When cubic sodium tungsten oxide (NaWO3) (space group Pm-3m, #221) is calculated with DFT (r2SCAN), the formation energy is -2.29 eV/atom.
We ran DFT (r2SCAN) on Sr2CdAs2 (space group Cmc21) and found that its formation energy is -1.15 eV/atom.
When Sn(SCN)2 (space group P-1) is calculated with r2SCAN+rVV10, the formation energy is 0.12 eV/atom.
When Ag16Ga7Al8SbS32 (space group P1) (no spin) is calculated with r2SCANh, the formation energy is -0.77 eV/atom.
When tetragonal scandium molybdenum oxide (ScMo2O6) (space group P4_2/mnm, #136) is calculated with DFT (r2SCAN), the formation energy is -2.55 eV/atom.
When lautite (CuAsS) is calculated with r2SCAN+rVV10, the formation energy is -0.24 eV/atom. As measured, it has a formation enthalpy of -64.3 kJ/mol (at 298 K, by electromotive force measurements).
We ran DFT (r2SCAN) on BaAg2Te2 (space group Pnma) and found that its formation energy is -0.93 eV/atom.
We ran hybrid DFT (HSE06) on tetragonal Zn2SiSe4 (space group I-42m, #121) and found that its formation energy is -0.71 eV/atom.